{"compound": "silver cadmium indium selenide (AgCd₂InSe₄)", "space_group": "I4̄2m, tetragonal", "method": "AFQMC on cohesion (with the RPA's size correction)", "AFQMC atomization energy per atom [eV/atom]": 2.91, "ratio of the correlation contribution to the total cohesive energy [%]": 43}
{"compound": "Ca₃PN (110) surface", "space_group": "Pm3̄m, cubic", "method": "r2SCAN+rVV10", "remark": "may be polar", "surface energy per unit area [J/m2]": 1.89}
{"compound": "β-Li3TaO4", "space_group": "C2/c", "method": "r2SCAN", "volume [Å³ per atom]": 9.3, "measured": "volume 9.39 Å³/atom (diffraction)"}
{"compound": "CaYAlO₄ (calcium yttrium aluminate)", "space_group": "I4mm, tetragonal", "method": "AFQMC on the volume (with the RPA's size correction and r2SCAN's curve)", "bulk modulus from auxiliary-field quantum Monte Carlo [GPa]": 180.1, "AFQMC equilibrium volume [Å³ per atom]": 11.22}
{"compound": "V2O3", "space_group": "C2/c", "method": "a test of r2SCAN+U's magnetic order (no splitting calculated)", "remark": "not an altermagnet", "mean AM spin splitting at the HSE06 level [eV]": 0.000}
{"compound": "intermetallic La₄NiRh₃", "space_group": "Pmm2, orthorhombic", "method": "r2SCAN", "net magnetization [μ_B/atom]": 0.00}
{"compound": "intermetallic CeMgPt", "space_group": "P6̄2m, hexagonal", "method": "r2SCAN+rVV10", "E_f [eV/atom]": -0.86}
{"compound": "Cu3AsS4", "space_group": "Pmn21", "method": "r2SCAN", "net magnetization [μ_B/atom]": 0.00}
{"compound": "zirconium cobalt germanide (ZrCo₆Ge₆)", "space_group": "P6/mmm, hexagonal", "system": "(112̄2)-oriented surface, non-spin-polarized", "method": "r2SCAN", "electron work function [eV]": 4.59}
{"compound": "CaPtGe2", "space_group": "Immm", "system": "(001) surface", "method": "r2SCAN", "electron work function [eV]": 3.48}
{"compound": "copper cobalt oxide (Cu₂CoO₄)", "space_group": "Fd3̄m, cubic", "method": "r2SCAN", "net magnetization [μ_B/atom]": 0.10}
{"compound": "manganese gallium silicide (MnGaSi)", "space_group": "I4/mmm, tetragonal", "method": "PBEsol+DMFT at 600 K with a fixed double counting, paramagnetic", "band gap of the paramagnetic state from DMFT [eV]": 0.0, "effective mass enhancement from dynamical mean-field theory": 1.30, "DMFT Sommerfeld coefficient per mole of formula units [mJ/(mol K²)]": 6.1, "highest DMFT-calculated instantaneous local moment along the quantization axis [Bohr magnetons]": 1.82, "largest long-lived local moment along one axis in paramagnetic DMFT [Bohr magnetons]": 0.30}
{"compound": "copper zinc indium selenide (CuZn₂InSe₄)", "space_group": "Cm, monoclinic", "method": "r2SCAN", "bulk elastic modulus [GPa]": 62}
{"compound": "α-Zr", "space_group": "P63/mmc", "system": "no spin", "method": "r2SCAN", "volume [Å³ per atom]": 23.5, "measured": "Zr (P63/mmc): volume 23.28 Å³/atom (diffraction)"}
{"compound": "Na2Zn2Si2O7", "space_group": "C2221", "system": "(110) surface", "method": "r2SCAN", "surface energy per unit area [J/m2]": 0.84}
{"compound": "intermetallic SrIr₂Al₃", "space_group": "P6/mmm, hexagonal", "method": "r2SCAN", "E_f [eV/atom]": -0.66}
{"compound": "tantalum rhodium germanide (TaRhGe)", "space_group": "Pnma, orthorhombic", "method": "r2SCAN", "E_f [eV/atom]": -0.59}
{"compound": "GeSi₂As₃", "space_group": "C2/m, monoclinic", "method": "rev-vdW-DF2", "D_calc [g/cm^3]": 4.22, "energy relative to competing phases [meV/atom]": -1}
{"compound": "monoclinic gallium sesquisulfide", "method": "r2SCAN", "E_f [eV/atom]": -0.81, "measured": "formation enthalpy -122.8 kcal/mol (298 K)"}
{"compound": "MnCoB3", "space_group": "Cmcm", "system": "(111) surface", "method": "r2SCAN", "surface energy per unit area [J/m2]": 1.75}
{"compound": "rock-salt thorium monoselenide", "method": "PBEsol", "shear modulus [GPa]": 30, "elastic modulus [GPa]": 83}
{"compound": "titanium telluride (Ti₃Te₂)", "space_group": "I4/mmm, tetragonal", "method": "r2SCAN", "site magnetic moment (max.) [Bohr magnetons]": 0.97, "Js [T]": 0.00, "magnitude of the spin polarization at the Fermi level [%]": 0.00, "ferromagnetic stabilization energy relative to the lowest competing magnetic order [meV per magnetic atom]": -53}
{"compound": "thorium technetium silicide (ThTc₂Si₂)", "space_group": "I4/mmm, tetragonal", "method": "r2SCAN", "logarithmic moment ω_log of the Eliashberg spectral function at the r2SCAN level [meV]": 12.4, "London magnetic penetration depth of the defect-free crystal from r2SCAN [nm]": 59, "clean-limit coherence length (r2SCAN) [nm]": 62, "spread of SC gap Δ(k) over the FS, r2SCAN [%]": 71, "twice the first moment of the Eliashberg function α²F(ω) in r2SCAN [meV²]": 275}
{"compound": "lead tin sulfide (PbSnS₂)", "space_group": "Pmc2₁, orthorhombic", "method": "r2SCAN+rVV10", "net magnetization [μ_B/atom]": 0.00}
{"compound": "yttrium manganese selenide (Y₂MnSe₄)", "space_group": "Fd3̄m, cubic", "method": "HSE06", "E_f [eV/atom]": -1.83}
{"compound": "FeCo3Al2", "space_group": "P4/mmm", "system": "(103) surface", "method": "r2SCAN", "electron work function [eV]": 4.89}
{"compound": "CaCo2O4", "space_group": "I41/a", "method": "r2SCAN+U", "net magnetization [μ_B/atom]": 0.00}
{"compound": "intermetallic MgTiNi", "space_group": "P4/nmm, tetragonal", "method": "r2SCAN", "shear modulus [GPa]": 43, "elastic modulus [GPa]": 110}
{"compound": "tetragonal indium(II) telluride", "method": "r2SCAN", "net magnetization [μ_B/atom]": 0.00}
{"compound": "intermetallic GdZnGa", "space_group": "P6₃/mmc, hexagonal", "method": "r2SCAN", "computed electronic band gap [eV]": 0.00}
{"compound": "AlSiP₃", "space_group": "Pnma, orthorhombic", "method": "DD-r2SCANH", "Eg^dir − Eg (DD-r2SCANH) [eV]": 1.02}
{"compound": "intermetallic FeCo₄Al₃", "space_group": "R3̄m, rhombohedral", "method": "r2SCAN", "D_calc [g/cm^3]": 6.82, "energy relative to competing phases [meV/atom]": 34, "cohesive energy Ec [eV/atom]": 4.72, "density of states at the Fermi energy [per eV per atom]": 0.39}